Simulation summary

r2SCAN gives Ba2ZnI4F2 (P-4m2) a shear modulus of 9 GPa and a Young's modulus of 23 GPa.
r2SCAN gives Ti2N2ICl (P21/m) a density of 3.95 g/cm³, an energy above competing phases of 12 meV/atom, a cohesive energy of 5.15 eV/atom and a states at Fermi level of 0.02 per eV per atom.
HSE06 predicts that CuZn2AlTe4 (I-42m) has a calculated least direct gap of 2.19 eV.
r2SCAN predicts that CrCl3 (chromium(III) chloride) (P6_3/mcm) has a density of 2.59 g/cm³, an energy above competing phases of 33 meV/atom and a cohesive energy of 3.34 eV/atom. When CrCl3 (hexagonal) is measured, the density is 2.87 g/cm³ (298 K). When CrCl3 (phase not stated) is measured, the cohesive energy is 3.19 eV per atom (heats of formation).
DD-RSH-CAM with spin-orbit coupling gives Tl2HgGeSe4 (I-42m) a calculated band gap of 1.04 eV. Experimentally, it has a band gap of 1.28 eV (tetragonal I-42m, 300 K, optical absorption).
r²SCAN+U predicts that Mn2VF6 (R3) has a density of 3.66 g/cm³ and an energy above competing phases of 75 meV/atom.
the free ion's multiplets predicts that Yb2O3 (ytterbium oxide) (P-3m1) has a free f ion's effective moment at 300 K of 4.5 μB.
r2SCAN predicts that AgCr2Se3Br (Ima2) has a volume of 22.6 Å³/atom.